First-principles data

Within GFN1-xTB (tight binding), wurtzite GaAs [P63mc] (remark: without LO-TO splitting) is found to have a highest optical phonon frequency at Γ of 216 1/cm. Measurements on GaAs (P63mc) find a highest zone-centre phonon of 267 cm⁻¹ (nanostructure, Raman scattering at room temperature).
Within PET-OMAD-S (machine-learned potential), Al₆PAs₄Sb [Pmm2] (remark: without LO-TO splitting) is found to have a highest optical phonon frequency at Γ of 420 1/cm.
Within GFN1-xTB (tight binding), In₂Ga₂N₃As [Pmm2] ((010) in-plane biaxial strain of +3.6%, no out-of-plane cell relaxation) (remark: without LO-TO splitting) is found to have a highest optical phonon frequency at Γ of 407 1/cm.
Within r2SCAN+rVV10, WS₂ [P6₃mc] (remark: without LO-TO splitting) is found to have a highest optical phonon frequency at Γ of 387 1/cm. Measurements on WS2 (P63/mmc) find a highest zone-centre phonon of 438 cm⁻¹ (at 300 K, by infrared reflectance, on a pressed pellet).